Computed values

## Cr<sub>3</sub>W<sub>6</sub>Mo<sub>2</sub> (C2/m)
DFT-PBEsol results
computed band gap: 0.0 eV

## TiNi<sub>4</sub>Zn<sub>2</sub>Ge (P4/mmm)
AM05 results
volume: 12 Å³/atom

## Pd<sub>2</sub>Ni (I4/mmm), spins alternating (101) planes
DFT-HSE06 results
remark: doubtful: it includes the strain energy of another functional's geometry
energy relative to the ferromagnetic start: 39.76 meV per Ni atom

## Sc<sub>3</sub>Ga<sub>2</sub>N<sub>5</sub> (I-4m2), -2.4% biaxial strain in the (001) plane
DFT-HSE06 results
computed band gap: 3.0 eV

## TiSiC<sub>2</sub> (R3m)
SevenNet-0 (machine-learned potential) results
volume: 12 Å³/atom

## Al2GaP2As (I4mm)
DFT-HSE06 results
remark: doubtful: it includes the strain energy of another functional's geometry
formation energy: -0.2 eV/atom

## Ru<sub>3</sub>Pd<sub>3</sub>Al<sub>5</sub>Sn (Cmm2), on the lattice of Ru3Pd3Al5Ga
MS-PBEl results
density of states within about 0.4 eV of the Fermi level: 0.217 states/eV per atom

## HgSnBi (I4mm)
DFT-PBEsol results
remark: doubtful: it relaxed to a cell whose proportions differ from the given one's by over 8%
shear modulus (Hill average): 3.93 GPa
Young's modulus (Hill average): 11.56 GPa
elastic constant C11: 75.55 GPa
elastic constant C12: 53.14 GPa
elastic constant C13: 58.46 GPa
elastic constant C33: 66.26 GPa

## Mg2Cu3Ge (P63/mmc)
DFT-PBEsol results
formation energy: -0.2 eV/atom

## Ge<sub>4</sub>H<sub>6</sub>Cl<sub>10</sub>Si<sub>4</sub> (P-1)
HSEsol results
computed band gap: 4.9 eV

## SnGe3C6 (Imm2)
PET-MAD-S 1.6 (machine-learned potential) results
remark: without LO-TO splitting
highest zone-center phonon: 1061 cm-1

## InAl<sub>2</sub>P<sub>3</sub> (C2/m), at 1.5 GPa
TM results
remark: doubtful
electron effective mass: 0.24 m_e

## CH<sub>6</sub>BF<sub>4</sub>N<sub>3</sub> (R3m), at 3 GPa
PBEsol+D3(BJ) results
volume: 8 Å³/atom
measured: CH6BF4N3 (R3m) at ambient pressure: volume = 9.73 Å³/atom (diffraction)

## WHfS2Te2 (P-3m1), at 3 GPa
r2SCAN+D3(BJ) results
lattice constant a: 3.280 Å
lattice constant c: 27.07 Å
density: 8.975 g/cm³
mean distance to the nearest neighbour: 2.655 Å
shortest distance from Hf to its first shell of neighbours: 2.883 Å
longest distance from Hf to its first shell of neighbours: 2.884 Å

## PuIn<sub>3</sub> (P4/mmm), +1.6% biaxial strain in the (001) plane
DFT-PBEsol results
remark: not the ground state
magnetic moment: 0.0 μB/atom

## RhCu4Al5 (C2/m), +3% biaxial strain in the (010) plane
DFT-r2SCAN results
density of states within about 0.2 eV of the Fermi level: 0.276 states/eV per atom
energy relative to the unstrained cell: 20.07 meV/atom
mean in-plane stress, positive in tension: 7.098 GPa

## Pb<sub>3</sub>SeTe<sub>2</sub> (P-3m1)
DFT-PBEsol results
volume: 32 Å³/atom

## Sb<sub>2</sub>Se<sub>2</sub>Te (R-3m)
rVV10 results
volume: 30 Å³/atom
measured: Sb2Se2Te (R3m): volume = 28.79 Å³/atom (diffraction)

## KNbO<sub>3</sub> (Amm2), +3% shear strain between [001] and [100]
DFT-PBEsol results
remark: doubtful: the cells may differ in a second way, such as a distortion that only some of them made, so their differences needn't come from the stated change
electron effective mass: 0.52 m_e

## MgB<sub>2</sub>GeO<sub>6</sub> (R-3), at 2 GPa
DD-PBE0 results
computed band gap: 8.0 eV

## Ir3Co4 (Immm)
SevenNet-0 (machine-learned potential) results
volume: 12 Å³/atom

## Co<sub>3</sub>Pt<sub>4</sub>Cu<sub>5</sub> (P3m1), -0.75% uniaxial strain along [11-20]
DFT-HSE06 results
density of states within about 0.4 eV of the Fermi level: 0.344 states/eV per atom
spin polarisation near the Fermi level: -9.06 %
largest spin moment on one atom: 2.318 μB

## InAl<sub>7</sub>As<sub>7</sub>P (Cm), +1.5% biaxial strain in the (100) plane
DFT-PBEsol results
volume: 24 Å³/atom

## SrBiFeNbO<sub>6</sub> (R3)
DFT-HSE06 results
computed band gap: 2.5 eV

## Ba4PbO5 (I4), on the lattice of Sr4PbO5
DFT-PBEsol results
remark: doubtful
hole mass (harmonic mean over directions): 0.956 m_e

## MgHg<sub>5</sub>S<sub>2</sub>Te<sub>4</sub> (P3m1)
PET-OMat-S (machine-learned potential) results
formation energy: -0.2 eV/atom

## KAg2PCl6 (R3)
PET-MAD-S 1.6 (machine-learned potential) results
formation energy: -0.9 eV/atom

## ZrPdGe (P6<sub>3</sub>mc)
DFT-r2SCAN results
density of states within about 0.2 eV of the Fermi level: 0.267 states/eV per atom
shear modulus (Hill average): 64.23 GPa
Young's modulus (Hill average): 167.6 GPa
energy relative to the Pnma structure: 82.10 meV/atom
Poisson's ratio (Hill average): 0.304
longitudinal speed of sound in a polycrystal: 5.207 km/s

## LuNi5 (P6/mmm), +3% uniaxial strain along [0001]
DFT-PBEsol results
mean transverse strain: -0.716 %

## Ni<sub>2</sub>AgS<sub>4</sub> (P2/m), at 3 GPa
DFT-PBEsol results
volume: 16 Å³/atom

## C<sub>6</sub>H<sub>10</sub>N<sub>22</sub>O<sub>4</sub> (P-1), at 1.5 GPa
PET-OMAD-S+D3(BJ) (machine-learned potential) results
lowest optical phonon at the zone centre (negative if imaginary): 47.37 cm⁻¹

## Na<sub>2</sub>MnF<sub>6</sub> (P-31m), spins ferromagnetic
DFT-PBEsol results
magnetic moment: 0.3 μB/atom